Simulation summary

Crystal  Symmetry  Theory  Remark  Result  measured
Al2W3O12 (aluminum tungstate)  Pbcn  PBEsol, Reuss's bound at 300 K, on the crystal relaxed again in that  -  compression modulus 56 GPa  -
BaZnF4 (barium zinc fluoride)  Cmc2_1  MS2  -  shear modulus (isotropic average) 25.1 GPa; orientation-averaged Young's modulus 66.0 GPa; isotropic Poisson ratio ν 0.314; C11 132 GPa; C12 45.0 GPa; C13 64.3 GPa  -
Ba2YGaTe5  Cmc21  r²SCAN  -  V/N 36.5 Å³/atom  volume = 34.73 Å³/atom (153 K, diffraction)
Er2Ba3P4S16  Pbcn  PBE  -  V/N 25.7 Å³/atom  volume = 24.56 Å³/atom (293 K, diffraction)
YCu  Pm-3m  r²SCAN  -  cohesive energy 4.23 eV atom⁻¹  -
Ba2TbNbO6  I4/m  RPBE  -  cell parameter a 6.066 Å; c-axis lattice parameter 8.641 Å  a = 5.984, c = 8.482 Å (diffraction)
rock-salt titanium nitride  -  vdW-DF2  the same as its TO mode, since it is a metal in this method  LO(Γ) frequency 459 cm⁻¹  -
CoTiO3  R-3  PBEsol  in its own antiferromagnetic order  magnetic moment 0.00 μ_B/atom  -
B2 IrY  -  RPBE  -  magnetic moment 0.00 μ_B/atom  -
cubic perovskite potassium magnesium fluoride  -  r²SCANh  -  highest Γ phonon frequency (with NAC) 572 cm⁻¹  -
Ni31Si12  P321  PBEsol  -  cell parameter a 6.591 Å; c-axis lattice parameter 12.123 Å  a = 6.671 Å (trigonal P321, diffraction)
AlTa4C3 MAX phase  -  HSEsol  -  formation enthalpy -0.74 eV atom⁻¹  -